Calculated properties

When Sn2GeSi5 (Ima2) is calculated with DFT (PBEsol), the isotropic aggregate VP is 5.733 km s⁻¹, the transverse acoustic velocity vT in polycrystalline form is 3.326 km s⁻¹ and the θD from the mean sound velocity is 382.8 K.
When InZrCu4 (F-43m) is calculated with PET-OMAD-S (machine-learned potential), the isotropic aggregate VP is 4.418 km s⁻¹, the transverse acoustic velocity vT in polycrystalline form is 1.969 km s⁻¹ and the θD from the mean sound velocity is 272.6 K.
When PtCd7 (Fm-3m) is calculated with SevenNet-l3i5 (machine-learned potential), the isotropic aggregate VP is 2.908 km s⁻¹, the transverse acoustic velocity vT in polycrystalline form is 0.799 km s⁻¹ and the θD from the mean sound velocity is 99.38 K.
When InAuSb (F-43m) is calculated with SevenNet-0 (machine-learned potential), the isotropic aggregate VP is 2.340 km s⁻¹, the transverse acoustic velocity vT in polycrystalline form is 0.390 km s⁻¹ and the θD from the mean sound velocity is 44.82 K.
When NiSi2 (Fm-3m) is calculated with SevenNet-0 (machine-learned potential), the isotropic aggregate VP is 6.138 km s⁻¹, the transverse acoustic velocity vT in polycrystalline form is 2.177 km s⁻¹ and the θD from the mean sound velocity is 310.1 K.
We ran GFN1-xTB (tight binding) on Be3HgTe4 (P-43m) and found that its isotropic aggregate VP is 4.586 km s⁻¹, its transverse acoustic velocity vT in polycrystalline form is 2.614 km s⁻¹ and its θD from the mean sound velocity is 300.5 K.
When TaPd (R-3m) is calculated with DFT (PBEsol), the isotropic aggregate VP is 4.590 km s⁻¹, the transverse acoustic velocity vT in polycrystalline form is 2.228 km s⁻¹ and the θD from the mean sound velocity is 295.7 K.
We ran DFT (PBEsol) on Co4SiGe (Pmn2_1) and found that its isotropic aggregate VP is 6.555 km s⁻¹, its transverse acoustic velocity vT in polycrystalline form is 3.485 km s⁻¹ and its θD from the mean sound velocity is 526.7 K.
We ran MACE-MPA-0 (machine-learned potential) on ScPtAgAl (F-43m) and found that its isotropic aggregate VP is 4.107 km s⁻¹, its transverse acoustic velocity vT in polycrystalline form is 1.622 km s⁻¹ and its θD from the mean sound velocity is 212.8 K.
We ran DFT (r2SCAN) on SrSnSe2 (Pmc2_1) and found that its isotropic aggregate VP is 3.413 km s⁻¹, its transverse acoustic velocity vT in polycrystalline form is 1.878 km s⁻¹ and its θD from the mean sound velocity is 200.1 K.
We ran DFT (r2SCAN) on V5CuFe4 (P4/mmm) (remark: doubtful: it relaxed to a cell whose proportions differ from the given one's by over 8%) and found that its isotropic aggregate VP is 5.782 km s⁻¹, its transverse acoustic velocity vT in polycrystalline form is 3.564 km s⁻¹ and its θD from the mean sound velocity is 499.0 K.
When Ba3GeO (Pm-3m) is calculated with DFT (PBEsol), the isotropic aggregate VP is 3.792 km s⁻¹, the transverse acoustic velocity vT in polycrystalline form is 2.241 km s⁻¹ and the θD from the mean sound velocity is 237.0 K.
We ran BEEF-vdW on Fe3Ir (P4/mmm) and found that its isotropic aggregate VP is 5.242 km s⁻¹, its transverse acoustic velocity vT in polycrystalline form is 2.823 km s⁻¹ and its θD from the mean sound velocity is 399.6 K.
When NbWMoCo5 (Amm2) is calculated with DFT (PBEsol), the isotropic aggregate VP is 6.040 km s⁻¹, the transverse acoustic velocity vT in polycrystalline form is 3.109 km s⁻¹ and the θD from the mean sound velocity is 450.8 K.
We ran DFT (r2SCAN) on MnFe8Pt3 (P2/m) (remark: not the ground state; doubtful: it relaxed to a cell whose proportions differ from the given one's by over 8%) and found that its isotropic aggregate VP is 4.632 km s⁻¹, its transverse acoustic velocity vT in polycrystalline form is 2.103 km s⁻¹ and its θD from the mean sound velocity is 298.1 K.
We ran vdW-DF3-opt2 on TaZnAl2 (P4/mmm) and found that its isotropic aggregate VP is 5.336 km s⁻¹, its transverse acoustic velocity vT in polycrystalline form is 3.026 km s⁻¹ and its θD from the mean sound velocity is 403.7 K.
We ran DFT (PBEsol) on Mn5Co6Ge (Immm) and found that its isotropic aggregate VP is 6.599 km s⁻¹, its transverse acoustic velocity vT in polycrystalline form is 3.634 km s⁻¹ and its θD from the mean sound velocity is 539.4 K.
When RbTlCu2H4 (F-43m) is calculated with PET-OMat-S (machine-learned potential), the isotropic aggregate VP is 3.469 km s⁻¹, the transverse acoustic velocity vT in polycrystalline form is 1.501 km s⁻¹ and the θD from the mean sound velocity is 207.5 K.
When Cr2Ir3Pt3 (Fmmm) is calculated with DFT (PBEsol), the isotropic aggregate VP is 5.366 km s⁻¹, the transverse acoustic velocity vT in polycrystalline form is 3.081 km s⁻¹ and the θD from the mean sound velocity is 423.9 K.
We ran DFT (PBEsol) on CoRu2Cu (P4/mmm) and found that its isotropic aggregate VP is 6.176 km s⁻¹, its transverse acoustic velocity vT in polycrystalline form is 3.275 km s⁻¹ and its θD from the mean sound velocity is 474.2 K.
In the lab, IrGe (Pnma) shows a Debye temperature of 160 K (polycrystal, calorimetric, T^3 term of normal-state low-temperature heat capacity). We ran hybrid DFT (HSE06) on IrGe (P6_3/mmc) and found that its isotropic aggregate VP is 4.792 km s⁻¹, its transverse acoustic velocity vT in polycrystalline form is 2.361 km s⁻¹ and its θD from the mean sound velocity is 313.0 K.
When Ba2AsTaO6 (Fm-3m) is calculated with DFT (PBEsol), the isotropic aggregate VP is 5.874 km s⁻¹, the transverse acoustic velocity vT in polycrystalline form is 3.215 km s⁻¹ and the θD from the mean sound velocity is 442.1 K.
When Cr2Pd3Ir3 (Fmmm) is calculated with DFT (PBEsol), the isotropic aggregate VP is 5.546 km s⁻¹, the transverse acoustic velocity vT in polycrystalline form is 3.119 km s⁻¹ and the θD from the mean sound velocity is 431.8 K.
When VAg3 (Pm-3m) is calculated with PET-OMat-S (machine-learned potential), the isotropic aggregate VP is 3.786 km s⁻¹, the transverse acoustic velocity vT in polycrystalline form is 1.607 km s⁻¹ and the θD from the mean sound velocity is 207.9 K.